Simulation summary

Formula & Space group & Case & Functional & Remark & Result & experiment \\
\hline
Ga3Al2O6(AsO4) & C2/m & - & r²SCAN+rVV10 & - & B0 146 GPa & - \\
Ac3BiS3 & R3c & (11-20) surface & r²SCAN+rVV10 & - & surface energy per unit area 0.95 J/m² & - \\
LaVO4 & P21/c & interstitial H & the study of a defect in HSE06 (with r²SCAN's lattice and size correction) & - & EC − ED (HSE06) 1.79 eV; depth of the deepest CTL from the closest band edge (HSE06 hybrid functional) 1.79 eV; H⁺ interstitial formation energy at the valence band edge with respect to gas-phase H₂ (HSE06 hybrid functional) -2.53 eV & - \\
alpha-NiS & P6₃/mmc, #194 & - & DFT (r2SCAN) & - & calculated density 5.35 g/cm³; formation energy with respect to competing phases -28 meV atom⁻¹; cohesive energy Ec 4.27 eV atom⁻¹ & density = 5.5 g/cm³ (NiAs type); NiS (phase not stated): cohesive energy = 797 kJ/mol (heats of formation) \\
AlFeCdCaO₅ & P2₁2₁2₁, #19 & - & DFT (r2SCAN) & - & calculated density 4.91 g/cm³; formation energy with respect to competing phases 35 meV atom⁻¹; cohesive energy Ec 5.22 eV atom⁻¹ & - \\
La4Ga2O9 & P21/c & - & hybrid DFT (HSE06) & - & computed minimum vertical gap between the valence and conduction bands 5.37 eV; calculated density 5.70 g/cm³; formation energy with respect to competing phases -20 meV atom⁻¹ & - \\
ordered Cs₀.₅Li₀.₅Sn & P1, #1 & - & r²SCAN+rVV10 & - & flatness of the Wulff polyhedron 1.16; fractional area of the dominant set of symmetry-equivalent faces on the Wulff polyhedron 19 %; Wulff shape sphericity Ψ 0.93 & - \\
(112̄)-oriented ordered HfGa₀.₅Al₀.₅ surface & C2/m, #12 & - & DFT (r2SCAN) & - & surface energy per unit area 1.80 J/m² & - \\
Ag2CdSnS4 & Pm & - & hybrid DFT (HSE06) & - & computed minimum vertical gap between the valence and conduction bands 0.42 eV & - \\
Ba₃Ti₃O₁₂B₂ & P6̄2m, #189 & - & hybrid DFT (HSE06) & - & computed bandgap energy 3.73 eV & - \\
Ba5Ta2O9I2 & P63/mmc & - & DFT (r2SCAN) & - & shear modulus 21 GPa; Young modulus 54 GPa & - \\
Li2NbO3 & Immm & - & DFT (r2SCAN) & - & E_form -2.54 eV atom⁻¹ & - \\
(0001)-oriented Al₁₀Ni₉Ba surface & P3m1, #156 & treated as non-magnetic & DFT (r2SCAN) & - & surface energy per unit area 0.75 J/m² & - \\
TaLaCaO₄F₂ & P1̄, #2 & - & hybrid DFT (HSE06) & - & computed minimum vertical gap between the valence and conduction bands 6.14 eV & - \\
Sc₂TeS₂ & Immm, #71 & - & HSEsol & - & computed minimum vertical gap between the valence and conduction bands 2.11 eV; computed SOC-corrected band gap 1.39 eV; calculated density 3.83 g/cm³; formation energy with respect to competing phases 27 meV atom⁻¹ & - \\
ZnY₃PO₃F₂ & R3̄m, #166 & Ca atom occupying an Y lattice site & the study of a defect (r²SCAN, against HSE06's band edges) & - & ΔEf of the defect at midgap under optimal growth conditions for its formation -0.27 eV & - \\
BaSr₇Cu₄NO₃₂As₇ & Pm, #6 & - & r²SCAN+U & - & shear modulus 22 GPa; Young modulus 59 GPa & - \\
Sb₂S₃ & P3̄m1, #164 & - & HSE06+D3 & - & cell volume per atom 23.5 Å^3/atom & Sb2S3 (Pnma): volume = 24.38 Å³/atom (293 K, diffraction) \\
MgMnV2O8 & C2/m & - & r²SCAN+U & the magnetic order is undecided & maximum local moment m_max 2.59 μB; μ_0M_s 0.25 T; energy of the lowest non-ferromagnetic order relative to the ferromagnetic state 0.0 meV per magnetic atom & - \\
La5Ge3 & P63/mcm & - & DFT (r2SCAN) & the magnetic order is undecided & maximum local moment m_max 0.14 μB; μ_0M_s 0.06 T; magnitude of the spin polarisation of the Fermi-level density of states 26 % & - \\
(101̄0)-oriented Ti₅Si₃N surface & P6₃/mcm, #193 & - & DFT (r2SCAN) & - & workfunction 4.52 eV & - \\
(210)-oriented MgRb₂H₄ surface & Pnma, #62 & - & DFT (r2SCAN) & - & surface energy per unit area 0.22 J/m² & - \\
modified-fluorite RuO₂ & - & - & DFT (r2SCAN) & - & E_form -1.12 eV atom⁻¹ & RuO2 (P42/mnm): formation enthalpy = -72.8 kcal/mol (298 K) \\
(001)-oriented chalcopyrite ZnGeP₂ surface & - & - & r²SCAN+rVV10 & - & surface energy per unit area 1.15 J/m² & - \\
(11̄0)-oriented ZnCdCu₄Ge₂O₈ surface & P1, #1 & - & DFT (r2SCAN) & may be polar & surface energy per unit area 0.59 J/m² & - \\
LiMoO₆As & Pna2₁, #33 & - & r²SCAN+rVV10 & - & net magnetization 0.00 Bohr magnetons per atom & - \\
(110)-oriented half-Heusler PtScSb surface & F4̄3m, #216 & - & r²SCAN+rVV10 & - & semilocal ionisation potential IP = E_vac − EV 4.13 eV; electron affinity χ from a semilocal functional 3.38 eV & - \\
GeSiH₂Cl₂ & Pmmn, #59 & - & DFT (r2SCAN) & - & calculated density 2.00 g/cm³; formation energy with respect to competing phases 104 meV atom⁻¹; cohesive energy Ec 3.14 eV atom⁻¹ & - \\
InAl(BO3)2 & C2 & - & DFT (r2SCAN) & - & E_form -2.57 eV atom⁻¹ & - \\
Na7Li & P4/mmm & (112) surface & DFT (r2SCAN) & - & surface energy per unit area 0.25 J/m² & - \\
Sc₄Ca₃O₉ & C2/m, #12 & ion: Cu, by: interstitial, directions: 1 & r²SCAN (on a learned potential's structures, which DFT didn't relax again where its forces were small, with any size correction from that potential's own relaxations) & - & interstitial Cu migration barrier along the lowest-energy path 1.76 eV & - \\
SnGe₂Se₆ & I4̄2d, #122 & - & DFT (r2SCAN) & - & cell volume per atom 29.8 Å^3/atom & - \\